Simulation summary

With GGA-PBE, we obtain for NiPt (R-3m) a crystallographic density D_x of 15.53 g/cm^3, an average distance from each atom to its closest neighbor of 2.641 Å, a lattice parameter a of 2.715 Å, a c lattice constant of 12.75 Å and a minimum Pt–neighbor distance d_min of 2.641 Å.
Experimentally, ZrO2 (ZrO2 type, 7-coordinated, P21/c) has a bulk modulus of 210 GPa. Calculations on tetragonal ZrO2 with PET-OMat-S (machine-learned potential) yield a bulk elastic modulus of 169 GPa.
Calculations on Ag2TeO3 (Pma2) with MACE-MPA-0+D3(BJ) (machine-learned potential) yield a highest Γ-point phonon frequency of the simulation cell of 611.7 cm^-1.
Calculations on Mg2Tl3As3 (P4mm) with MACE-MPA-0 (machine-learned potential) (remark: doubtful: it relaxed to a cell whose proportions differ from the given one's by over 8%) yield an atomic volume of 25.2 A^3/atom.
Calculations on TaNb2N3 (P-3m1) with GGA-PBEsol yield a density of states within about 0.2 eV of the Fermi energy of 0.417 states/eV per atom.
Calculations on Rb2TaNbO6 (Fm-3m) (at 2.5 GPa) with LDA yield an atomic volume of 12.6 A^3/atom.
Calculations on ZnBi (Pbca) (biaxial ε_∥ = +1.5%, (001) plane) with LDA yield a density of states within about 0.4 eV of the Fermi energy of 0.128 states/eV per atom, a strain-induced change in total energy of 3.296 meV/atom and an average in-plane stress (σ_xx + σ_yy)/2 (tensile > 0) of 1.287 GPa.
With r²SCAN+SOC, we obtain for TaNb6C7 (R-3m) (remark: doubtful: it includes the strain energy of another functional's geometry) a formation energy of -0.70 eV per atom.
With MACE-MPA-0 (machine-learned potential), we obtain for hcp Ni (uniaxial strain ∥ [1-100]: +1.6%, transverse dimensions constant) a lowest q = 0 optical phonon frequency ν_opt (minus sign if imaginary) of 132.3 cm^-1.
Calculations on GaVGe2 (R3m) (P = 3 GPa) with LDA yield a density of states within about 0.2 eV of the Fermi energy of 0.695 states/eV per atom and a mean magnitude of the group velocity on the Fermi surface of 4.322 10⁵ m/s.
With vdW-DF-C09, we obtain for a sheet of Sn2ZnO3 (remark: doubtful: it relaxed to a cell whose proportions differ from the given one's by over 8%) an ionisation energy of 5.12 eV.
Calculations on GeSi6C7 (R3m) ([11-20] axis strained uniaxially by -0.5%) with GGA-PBE yield a c lattice constant of 53.58 Å, a crystallographic density D_x of 3.605 g/cm^3, an average distance from each atom to its closest neighbor of 1.900 Å, a d_min(C–first shell) of 1.882 Å, a longest C–X distance (X = first-shell neighbor) of 2.003 Å and a strain averaged over the two transverse directions of 0.072 %.
With SevenNet-0 (machine-learned potential), we obtain for CdZnSSe (P3m1) (+2.4% biaxial strain in the (0001) plane, other dimensions held) a lowest q = 0 optical phonon frequency ν_opt (minus sign if imaginary) of 52.16 cm^-1.
Calculations on Zn4ReGa (F-43m) with MACE-MPA-0 (machine-learned potential) yield an elastic constant C11 of 198.4 GPa, an elastic constant C12 of 113.4 GPa and an elastic constant C44 of -17.18 GPa.
Calculations on Nb3VSe6 (P6_322) ([1-100] axis strained uniaxially by +2.25%) with GGA-PBEsol yield a lattice parameter a of 6.056 Å, a c lattice constant of 12.49 Å, a crystallographic density D_x of 6.816 g/cm^3, an average distance from each atom to its closest neighbor of 2.528 Å, a d_min(Se–first shell) of 2.499 Å and a longest Se–X distance (X = first-shell neighbor) of 2.618 Å.
With GLLB-SC, we obtain for Li2TaAsO6 (R3) (biaxial ε_∥ = +2.4%, (0001) plane) an electron band mass of 0.64 m_e.
Calculations on TiPdSi2 (P2_1/m) (biaxial ε_∥ = -1.2%, (100) plane) with GGA-PBEsol yield an atomic volume of 14.5 A^3/atom.
Calculations on MnFePtCo5 (Pmmm) with GGA-PBEsol yield a crystallographic density D_x of 11.09 g/cm^3, an average distance from each atom to its closest neighbor of 2.458 Å, a lattice parameter a of 3.520 Å, a lattice parameter b of 5.051 Å, a c lattice constant of 5.058 Å and a Co-site bond length averaged over the 12 nearest neighbours of 2.508 Å.
With GGA-PBEsol, we obtain for MnFe2Ni9 (P4/mmm) (biaxial ε_∥ = +1.5%, (110) plane) a magnetic moment of 1.20 Bohr magnetons per atom.
With SevenNet-0 (machine-learned potential), we obtain for RuNiGe2 (P21) (-3% biaxial strain in the (010) plane) an atomic volume of 13.9 A^3/atom.
Calculations on CrNbCSi (R3m) (P = 4.5 GPa) with GGA-PBEsol yield a volume change of -2.152 %.
In the lab, MgAl2O4 (Fd-3m) shows a density of 3.583 g/cm³ (spinel) and a = 8.083 Å (face-centred cubic). With r²SCAN, we obtain for MgAl2O4 spinel a crystallographic density D_x of 3.586 g/cm^3, an average distance from each atom to its closest neighbor of 1.919 Å, a lattice parameter a of 8.078 Å and a Mg-site bond length averaged over the 4 nearest neighbours of 1.938 Å.
With RPBE, we obtain for IrPdNi2Si4 (Pm) a density of states within about 0.2 eV of the Fermi energy of 0.262 states/eV per atom.
With MACE-MPA-0 (machine-learned potential), we obtain for Fe3CoPtNi (P3m1) a formation energy of -0.06 eV per atom.
With PBEsol+U, we obtain for Sr2ZrHfO6 (Amm2) an electron band mass of 0.65 m_e.
Experimentally, unstrained BaZrO3 (Pm-3m) has a volume of 14.73 Å³/atom (diffraction). With CHGNet 0.3.0 (machine-learned potential), we obtain for cubic perovskite BaZrO3 (biaxial ε_∥ = -0.75%, (001) plane) an atomic volume of 15.2 A^3/atom.
With GGA-PBE, we obtain for Hf2TiRuN4 (Pmmm) (at 4 GPa) an atomic volume of 10.7 A^3/atom.
Calculations on WS3 (P4/mbm) with PET-OMat-S (machine-learned potential) (remark: doubtful: it relaxed to a cell whose proportions differ from the given one's by over 8%) yield an atomic volume of 40.2 A^3/atom.
In experiments on CaSi (Cmcm), the volume is 24.22 Å³/atom (diffraction). Calculations on CrB-type CaSi (Cmcm) with PET-OMat-S (machine-learned potential) yield an atomic volume of 23.8 A^3/atom.
With PBE+U, we obtain for Li5VNi4O10 (R-3m) an atomic volume of 8.9 A^3/atom.
With revPBE, we obtain for ScGaAl2N4 (Pm) (biaxially strained by +4.5% in the (010) plane, cell otherwise fixed) (remark: doubtful) a hole effective mass m_h* harmonically averaged over directions of 1.391 m_e.
Calculations on BeZn3Te4 (Cm) (+3% uniaxial strain along [001], other dimensions held) with PBEsol+D3 yield a calculated direct gap E_g,dir of 1.446 eV.